Simulation summary

At the AM05 level, LaCoNb2O7Br [P4/mmm] ((001) plane strained biaxially by +1.5%, remaining dimensions unchanged) shows a N(E) within ~0.4 eV of EF of 0.380 states/eV per atom, a spin polarisation near the Fermi level of -80.78 % and a largest atomic spin magnetic moment of 2.509 Bohr magnetons.
At the WC level, NaCrSe2 [P-3m1] shows a magnetic moment per atom of 0.75 Bohr magnetons per atom. Experiment gives NaCrSe2 (R-3m) a saturation moment per atom of 0.75 μB (single crystal, in a saturating field, 2 K, SQUID magnetometry).
According to WC, W [Im-3m] (-1.5% uniaxial strain along [111]) has an average volume per atom of 15.7 Å3/atom. As measured, unstrained W (Im-3m) has a volume of 15.85 Å³/atom (diffraction).
At the DFT-PBEsol level, LuAsO4 [P4/nbm] shows a mass density of 7.819 g/cc, a ⟨dNN⟩ of 1.829 Å, a lattice parameter a of 5.346 Å, a lattice parameter c of 4.665 Å and a ⟨d⟩ from the As site to its 4 NNs of 1.732 Å.
At the r2SCAN+rVV10 level, C6H12Cl2HgN4Se3 [P-1] shows an electron effective mass of 1.36 m₀.
According to RS-DDH, RbBrCl2 [R-3m] ((0001) plane strained biaxially by +2%, remaining dimensions unchanged) has a calculated direct gap Eg,dir of 5.397 eV.
According to PET-MAD-S 1.6 (machine-learned potential), CaGe2P2 [R-3m] (-0.8% biaxial strain in the (0001) plane) has an average volume per atom of 20.4 Å3/atom.
At the DFT-r2SCAN level, Au4AgSn [C2/m] shows a lattice parameter a of 5.084 Å, a b-axis length of 8.914 Å, a lattice parameter c of 5.074 Å, a mass density of 15.24 g/cc, a ⟨dNN⟩ of 2.933 Å and a lattice angle β of the conventional cell of 105.9 deg.
At the DFT (LDA) level, Cr2PdTe6 [P-31m] (under 2 GPa) shows a magnetic moment per atom of 0.54 Bohr magnetons per atom.
At the mBJ level, NaBiTi2O6 [R3] ((0001) in-plane biaxial strain of -1.2%) shows a hole effective mass mh* harmonically averaged over directions of 2.563 m₀.
According to DFT-r2SCAN, Y3RuSn3Ge2 [P-62m] has an average volume per atom of 22.4 Å3/atom.
According to DFT-r2SCAN, Si2Ge [P63/mmc] (with the lattice vectors of Ni2Ge) has a N(E) within ~0.2 eV of EF of 0.374 states/eV per atom.
At the DFT-HSE06 level, CaAl2S4 [I422] (+0.8% axial strain in the [100] direction) (remark: doubtful) shows a hole effective mass mh* harmonically averaged over directions of 1.049 m₀.
According to PET-OMat-S (machine-learned potential), Pd2PtCu5 [Cmmm] (remark: without LO-TO splitting) has a maximum zone-center phonon frequency (no LO-TO splitting) of 232 cm^-1.
According to MGGAC, ZrAuCuIn [F-43m] (with the lattice vectors of ZrRhCuIn) has a N(E) within ~0.2 eV of EF of 0.343 states/eV per atom and a mean Fermi velocity ⟨vF⟩ of 6.605 10⁵ m/s.
At the DFT-HSE06 level, BeSe2 [Pnnm] (at 6 GPa) shows a lattice parameter a of 4.777 Å, a b-axis length of 5.763 Å, a lattice parameter c of 3.560 Å, a mass density of 5.657 g/cc, a ⟨dNN⟩ of 2.350 Å and a shortest Se–neighbor distance in the first coordination shell of 2.338 Å.
According to r2SCAN+D3(BJ), AgNCO [Cmcm] (under 2 GPa) has a lattice parameter a of 3.322 Å, a b-axis length of 11.10 Å, a lattice parameter c of 5.813 Å, a mass density of 4.643 g/cc, a ⟨dNN⟩ of 1.435 Å and a shortest O–neighbor distance in the first coordination shell of 1.241 Å. In the lab, AgNCO (Cmcm) shows a = 3.88, b = 10.752, c = 5.804 Å (crystal structure redetermination, on the paper's own axes). In the lab, AgNCO (orthorhombic, Cmcm) at ambient pressure shows a density of 4.107 g/cm³ (single crystal, X-ray density, X-ray diffraction).
According to DFT-PBEsol, Li2PbGeS3Se [Cmm2] (Cm ordered phase, 44% dissimilar pairs) (remark: doubtful: it relaxed to a cell whose proportions differ from the given one's by over 8%) has an average volume per atom of 21.1 Å3/atom.
At the r2SCAN+rVV10 level, In3GaN3Sb [P3m1] shows a N(E) within ~0.2 eV of EF of 0.179 states/eV per atom.
At the rev-vdW-DF2 level, ZrSnS4 [Imm2] shows an enthalpy of formation of -1.11 eV per atom.
At the DFT-r2SCAN level, MnAl6Sn2 [P-62m] shows an enthalpy of formation of 0.07 eV per atom.
According to DFT-HSE06, Pd2Pt2Al [I4/mmm] has a calculated band gap Eg of 0.00 eV.
At the PBEsol+DMFT level, Mn2S3 [R-3c] (under 6 GPa) shows a maximum long-time d-shell magnetic moment in the paramagnetic phase of 1.562 Bohr magnetons, a largest equal-time local magnetic moment of any d shell of 2.357 Bohr magnetons and an effective mass enhancement of 3.264.
According to mBEEF, NbMoAl6 [P4/mmm] (-3% axial strain in the [001] direction) has a N(E) within ~0.2 eV of EF of 0.461 states/eV per atom, an energy relative to the unstrained structure of 10.37 meV atom⁻¹ and a uniaxial stress σ (positive in tension) of -7.309 GPa.
According to rev-vdW-DF2, SnIn4Se7 [P-3m1] has a frequency of the lowest Γ-point optical mode (negative values denote imaginary frequencies) of -52.68 cm^-1.
At the DFT-HSE06 level, B2 RhGa [Pm-3m] (remark: doubtful: it includes the strain energy of another functional's geometry) shows an enthalpy of formation of -0.93 eV per atom. As measured, it has a formation enthalpy of -146.4 kJ/mol (powder, high-temperature direct synthesis calorimetry).
At the HISS level, C22H14N2 [P21/c] shows a calculated direct gap Eg,dir of 3.017 eV.
According to DFT (LDA), Pb2Cd4Se3Te3 [Cm] (remark: doubtful: it includes the strain energy of another functional's geometry) has an enthalpy of formation of -0.30 eV per atom.
According to DFT-r2SCAN, VMoB2 [Amm2] has a N(E) within ~0.2 eV of EF of 0.437 states/eV per atom and a mean Fermi velocity ⟨vF⟩ of 4.696 10⁵ m/s.
At the AM05 level, ScSb2 [P4/nmm] shows a N(E) within ~0.4 eV of EF of 0.574 states/eV per atom.
At the HISS+SOC level, C4H5IN2O [P-1] ((010) in-plane biaxial strain of -3%) shows a calculated band gap Eg of 5.17 eV.
According to DFT-r2SCAN, InGa5AsSb5 [P3m1] (-1.2% axial strain in the [0001] direction) has an average volume per atom of 28.6 Å3/atom.